Simulation summary

ordered Sn0.5Si0.5O2 (010) in Cmmm, No. 65, 12.9 Å film by DFT (PBE) → ionization potential (IP) 7.1 eV
ordered HgSe0.8Te0.2 (100) in I-4m2, No. 119, 6.6 Å film by DFT (PBEsol) → ionization potential (IP) 5.1 eV
ordered InP0.75As0.25 (010) in Cm, No. 8, 4.2 Å film by HSE06@PBE → ionization potential (IP) 5.9 eV
low quartz (silicon(IV) oxide), (0001)-oriented surface, 9.1 Å film by DFT (PBEsol) → ionization potential (IP) 8.4 eV; vs measured: SiO2 (amorphous): ionisation energy 9.4 eV
ordered Ga0.8Al0.2N (100) in I-4, No. 82, 14.1 Å film by HSE06@PBE → ionization potential (IP) 6.3 eV
BiSi2NbO8 (100) in I-4m2, No. 119, 3.4 Å film by PBE0@PBE → ionization potential (IP) 7.8 eV
ordered SnS1.5Se0.5 in Pmc2_1, No. 26, nanosheet, 1 layer by revPBE+D3(BJ) (remark: doubtful) → ionization potential (IP) 6.4 eV
Bi3SbTe6 in Pm, No. 6, nanosheet, 2 layers by PBE+D3(BJ) (remark: doubtful) → ionization potential (IP) 4.9 eV
germanium (111), 16.4 Å film, hydrogen-capped by DFT (LDA) → ionization potential (IP) 3.9 eV
Si2CGe (11-20) in P3m1, No. 156, 6.8 Å film by DFT (PBEsol) → ionization potential (IP) 4.5 eV
WSSe in R3m, No. 160, nanosheet, 1 layer by DFT (LDA) (remark: doubtful) → ionization potential (IP) 6.0 eV
alpha-quartz germanium(IV) oxide (0001) in P3_121, No. 152, 9.4 Å film by MS2 → ionization potential (IP) 8.3 eV
ordered W0.5Mo0.5SSe, point defect Bi_Se (next to 1 Mo and 2 W) in a sheet, 1 in 12 by DFT (PBE) (remark: doubtful) → ionization potential (IP) 5.7 eV
SnGeBi3SbSe8, nanosheet by DFT (r2SCAN) (remark: doubtful) → ionization potential (IP) 5.7 eV
monoclinic zinc tungsten oxide (001), 7.5 Å film by DFT (PBEsol) → ionization potential (IP) 7.6 eV
As2O3 in Fdd2, sheet, 2 layers by PBE+D2 → ionization potential (IP) 6.1 eV
GeBi2Te4, nanosheet, under +1% of biaxial strain in its plane by DFT (PBE) → ionization potential (IP) 4.4 eV
SC16 gallium monoarsenide (001) in Pa-3, No. 205, 7.1 Å film by DFT (r2SCAN) → ionization potential (IP) 5.5 eV; vs measured: GaAs (F-43m): ionisation energy 5.58 eV ((001) face, c(4x4) reconstruction, work function plus Fermi level position 0.73 eV)
W2MoS5Se, nanosheet by DFT (PBE) (remark: doubtful) → ionization potential (IP) 5.8 eV
Na6SbBi (11-20) in P-6m2, No. 187, 13.4 Å film by vdW-DF-cx → ionization potential (IP) 3.6 eV
RbAgHfTe3 (010) in P2_1/m, No. 11, 12.5 Å film by DFT (PBEsol) → ionization potential (IP) 4.7 eV
ZnSe, (10-10) film, about 10 Å thick by DFT (PBE) → ionization potential (IP) 5.7 eV
ordered Ga0.5Al0.5N (11-20) in R-3m, No. 166, 8.8 Å film by HSE06@PBE → ionization potential (IP) 5.5 eV
RbTiPBr2 (11-20) in P-6m2, No. 187, 4.2 Å film by DFT (PBEsol) → ionization potential (IP) 3.5 eV
lead monosulfide, (001)-oriented film, about 12 Å thick, with Cd for the outermost Pb by optB86b-vdW → ionization potential (IP) 5.1 eV
R8 Si in R-3, (11-20) surface, 16.4 Å film, hydrogen-capped by hybrid DFT (HSE06) → ionization potential (IP) 4.7 eV
SiSn in P3m1, (11-20) surface, 4.3 Å film, hydrogen-capped by DFT (PBE) → ionization potential (IP) 5.0 eV
ScInO3 (0001) in R-3, No. 148, 4.8 Å film by DFT (LDA) → ionization potential (IP) 5.7 eV
tetragonal strontium titanium trioxide (100), 8.2 Å film by DFT (PBE) (remark: doubtful: the cells may differ in a second way, such as a distortion that only some of them made, so their differences needn't come from the stated change) → ionization potential (IP) 6.1 eV; vs measured: SrTiO3 (cubic perovskite, Pm-3m): ionisation energy 7.5 eV ((001) face, photoelectron spectroscopy)
BPC2, (110) film, about 11 Å thick ({112} on the underlying tetragonal axes) by DFT (PBEsol) → ionization potential (IP) 5.0 eV
ordered Ge0.5Si0.5O2 (010) in P2_1/c, No. 14, 6.5 Å film by DFT (PBE) → ionization potential (IP) 8.6 eV
zircon-type bismuth vanadium tetraoxide (110), 10.5 Å film by PBE+U → ionization potential (IP) 7.5 eV